| Compound | Space group | System | measured | Functional | Remark | Result |
|---|---|---|---|---|---|---|
| tetragonal SnSi2As4 | No. 111 | - | - | DFT-r2SCAN | - | unit-cell edge length a 5.405 Å; lattice parameter c 5.718 Å |
| cubic CuPtSb | No. 216 | (110) slab, 12.9-Å-thick slab | - | BLYP | doubtful: it includes the strain energy of another functional's geometry | surface energy per unit area 0.5 J m⁻² |
| trigonal CsScGeBr6 | No. 149 | (11-20) slab, 14.0-Å-thick slab | - | DFT-HSE06 | - | electron affinity χ 3.1 eV |
| Sn5Ge4Si3 | Pm | neutral Si vacancy (next to 4 Sn), 24-atom cell, from the pure elements | - | r²SCAN+rVV10+SOC | doubtful: it includes the strain energy of another functional's geometry | formation energy E_f 1.0 eV |
| ScNbCo2 | P4/mmm | (110) surface, 6.4 Å film | - | PBEsol+SOC | - | DOS within ~0.2 eV of EF 0.728 states/eV per atom; maximum local spin moment 0.503 Bohr magnetons; maximum on-site orbital magnetic moment (absolute value) 0.030 Bohr magnetons |
| rhombohedral SnS2 | No. 166 | Sc replacing Sn (site 2 of 2), substituted fraction x = 1/12 | - | DFT-r2SCAN | doubtful: it includes the strain energy of another functional's geometry | substitutional energy -2.4 eV |
| TiMnCoGe | F-43m | (110) surface, 4.1 Å film | - | DFT-r2SCAN | doubtful | magnetic moment per atom 0.9 μB/atom |
| gamma-Ti3O5 | - | Cd replacing Ti (site 1 of 2), substituted fraction x = 1/12 | - | DFT-PBEsol | - | substitutional energy 3.9 eV |
| tetragonal CaRuBN | No. 129 | - | - | PET-OMAD-S (machine-learned potential) | - | elastic stiffness c44 73.72 GPa; νH 0.278; speed of sound (longitudinal, polycrystalline) 6.978 km/s; S-wave velocity of the polycrystalline material 3.869 km/s; θD from the mean sound velocity 550.4 K |
| rhombohedral Mg3Au2Ag2 | No. 166 | (0001) slab, 6.7-Å-thick slab | - | r²SCAN+SOC | doubtful: it includes the strain energy of another functional's geometry | surface energy per unit area 1.0 J m⁻² |
| hexagonal SrNi2Zn3 | No. 191 | - | - | DFT-PBEsol | - | atomic volume 16 Å^3/atom |
| tetragonal LaVO4 | - | Ir replacing vanadium, substituted fraction x = 1/6 | LaVO4 (P21/c): optical gap = 3.4 eV (roughly, from a Tauc plot that assumes an indirect gap, at room temperature, by diffuse reflectance, on a polycrystal) | DD-r²SCANH | doubtful | calculated maximum gap around the Fermi energy 2.801 eV |
| TiNb3CN3 | Pm-3m | neutral Nb-on-Ti antisite, 32-atom cell | - | HISS | - | DOS within ~0.4 eV of EF 0.355 states/eV per atom |
| rhombohedral CsSrBr3 | No. 161 | (11-20) slab, 8.4-Å-thick slab | - | DFT-r2SCAN | - | VBM depth below vacuum 6.8 eV |
| trigonal ordered Ga1.5Al1.5N2P | No. 156 | neutral vacant N site (site 3 of 4), 36-atom simulation cell, with respect to the elemental phases | - | DFT (LDA) | doubtful: it includes the strain energy of another functional's geometry | formation energy E_f 4.3 eV |
| tetragonal Hf2CrRh | No. 123 | (110) slab, 6.8-Å-thick slab | - | DFT-r2SCAN | - | magnetic moment per atom 0.7 μB/atom |
| TiTaO4 | Cmm2 | Zr substituting for Ti (site 2 of 3), 1 in 6 | - | DFT-r2SCAN | - | DOS within ~0.4 eV of EF 0.297 states/eV per atom; spin polarization ratio near the Fermi energy 62.31 %; net spin magnetisation per cell 5.999 Bohr magnetons; maximum local spin moment 0.804 Bohr magnetons |
| tetragonal ordered Cd0.5Hg0.5S | No. 122 | In replacing Cd, substituted fraction x = 1/8 | - | DFT-r2SCAN | - | substitutional energy 0.4 eV |
| monoclinic Ca5ZnO6 | No. 12 | Bi replacing Zn, substituted fraction x = 1/4 | - | r²SCAN+D3(BJ) | - | substitutional energy 3.4 eV |
| orthorhombic Zr3Hf2TiPd6 | No. 65 | - | - | DFT-HSE06 | - | DOS within ~0.4 eV of EF 0.681 states/eV per atom; energy of mixing ΔE_mix (reference states: ZrTiPd2 and ZrHfPd2, both in space group P4/mmm) -0.198 meV per atom |
| Ta2NbCN2 | P3m1 | W substituting for Nb, 1 in 4 | - | r²SCAN+SOC | - | DOS within ~0.4 eV of EF 0.362 states/eV per atom |
| monoclinic LaFeSi2 | No. 11 | neutral interstitial B atom, 32-atom simulation cell | - | DFT-PBEsol | - | DOS within ~0.4 eV of EF 0.541 states/eV per atom |
| InSb5Se4Te5 | Cm | - | - | sX-LDA | - | calculated direct band gap 0.599 eV |
| cubic Y2MnSe4 | No. 227 | neutral interstitial Cu atom, 28-atom simulation cell | - | DFT-PBEsol | doubtful: the moment doesn't fit the electron count, so bands are partly filled on this k-mesh | calculated maximum gap around the Fermi energy 0.394 eV; calculated energy gap between occupied and unoccupied states 0.000 eV |